Calculated properties

Calculations on orthorhombic Co₂Pt₂NiAl₅ in Amm2 with PBEsol yield a volume per atom of 13 A^3/atom.
Calculations on a (110)-oriented surface of monoclinic PbHfO₃ (lead hafnate) in C2/m (14.9 Å thick) with rev-vdW-DF2 yield a conduction band minimum below the vacuum level of 2.5 eV.
Calculations on a Ge_{Bi} center in α-bismuth telluride (site fraction 1/14) with r2SCAN+rVV10 yield a calculated widest gap in the density of states around EF of 0.640 eV and a calculated energy gap between occupied and unoccupied states of 0.000 eV. Experiment gives undoped Bi2Te3 (rhombohedral tetradymite, R-3m) a band gap of 0.13 eV (earlier experiments).
With optB86b-vdW, we obtain for orthorhombic NbRu₅(100) in Cmmm (5.7 Å thick) a density of states within about 0.2 eV of the Fermi energy of 1.624 states/eV per atom.
Calculations on a neutral Se vacancy (site 2 of 3) in Zn7S4Se3 in Cm (28-atom cell) with DD-r2SCANH yield a calculated widest gap in the density of states around EF of 2.444 eV and a calculated energy gap between occupied and unoccupied states of 2.444 eV.
With SOGGA11-X, we obtain for an O_{F} center (3-fold site) in tetragonal LiCaUF₈ in I4̄ (doped with 6.25% oxygen) a calculated energy gap between occupied and unoccupied states of 6.321 eV, a net μ_spin per cell of 1 μB and a maximum local spin moment of 1.004 μB.
With HISS, we obtain for a V_{In}⁰ center in orthorhombic ZrAuInSn in Pmmm (32-atom supercell) a density of states within about 0.4 eV of the Fermi energy of 0.320 states/eV per atom.
With r²SCAN, we obtain for trigonal ordered Hg₀.₅Zn₀.₅Se₀.₅Te₀.₅ in P3m1 a lattice parameter a of 4.323 Å, a c lattice constant of 14.35 Å, a calculated density of 6.756 g cm⁻³, an average nearest-neighbor distance ⟨dNN⟩ of 2.631 Å and a smallest interatomic separation of 2.585 Å.
With HISS+SOC, we obtain for the (100) surface of Pb2SeTe in I41/amd (6.3 Å film) an ionisation energy of 4.9 eV.
Calculations on orthorhombic GaAlS₃ in Pnma with vdW-DF2 yield a mh* (harmonic average over directions) of 2.677 mₑ.
Calculations on tetragonal V₅MnSi₂ in P4̄m2 with r2SCAN-L (remark: doubtful: the average over energy may be far from the value at the Fermi level itself, and can even change the other way) yield a density of states within about 0.4 eV of the Fermi energy of 0.857 states/eV per atom.
With PET-OMAD-S (machine-learned potential), we obtain for a C_{N}⁰ center (next to 6 Ta) in trigonal TaMoCN in P3m1 (32-atom supercell, referenced to the pure elements) a defect formation energy of 1.9 eV.
Calculations on tetragonal Mg₂PdSn₂(101) in I4₁/amd (9.1 Å thick) with LDA yield a density of states within about 0.2 eV of the Fermi energy of 0.222 states/eV per atom.
With PBEsol, we obtain for orthorhombic Mn₅Co₆Si in Immm a longitudinal sound velocity vl (polycrystalline) of 6.881 km/s, an aggregate shear-wave velocity VS of 3.835 km/s and a Debye temperature from elastic constants of 572.0 K.
Calculations on the (001) surface of Fe6AlSi5 in Immm (11.7 Å film) with PBEsol yield a work function of 5.0 eV.
Calculations on orthorhombic perovskite scandium aluminate with HSE06 yield a calculated widest gap in the density of states around EF of 6.575 eV and a calculated energy gap between occupied and unoccupied states of 6.575 eV.
Calculations on hexagonal TiRhP(101̄0) in P6̄2m (21.5 Å thick) with HSEsol yield a work function of 3.7 eV.
With r²SCAN, we obtain for monoclinic Ti₃Al₇(110) in C2/m (7.5 Å thick) a work function of 4.1 eV.
With PBEsol, we obtain for trigonal CoPdSn₂(101̄0) in P3̄m1 (10.2 Å thick) a work function of 4.3 eV.
Calculations on cubic strontium stannate in Pm3̄m with PBEsol yield a shear modulus (VRH average) of 94.44 GPa, a Young's modulus (Voigt–Reuss–Hill average) of 236.2 GPa, a C11 of 310.0 GPa, a C12 of 81.63 GPa, a C44 of 83.16 GPa and a νH of 0.251.
Calculations on Sb substituting for Si (5-fold site) in BaPdSi3 in I4mm (1 in 15) with PBEsol yield an energy of substitution of -0.1 eV.
With HISS, we obtain for orthorhombic CaCuBi(010) in Pnma (11.5 Å thick) a calculated Eg of 0.4 eV.
With HSE06, we obtain for a Nb_{Pb} center in rock-salt lead telluride (site fraction 1/16) (remark: doubtful) a calculated widest gap in the density of states around EF of 0.638 eV and a calculated energy gap between occupied and unoccupied states of 0.638 eV. When undoped PbTe (rock salt, Fm-3m) is measured, the band gap is 0.31 eV (300 K).
Calculations on a Ta_{Pb} center (site 1 of 2) in orthorhombic Pb₃O₄ (red lead) in Pbam (site fraction 1/12) with r²SCAN yield a unit-cell parameter b of 9.932 Å, a c lattice constant of 3.447 Å, an average nearest-neighbor distance at the 6-coordinate dopant site of 2.014 Å and a ΔV/V (per-atom volumes) of -0.478 %.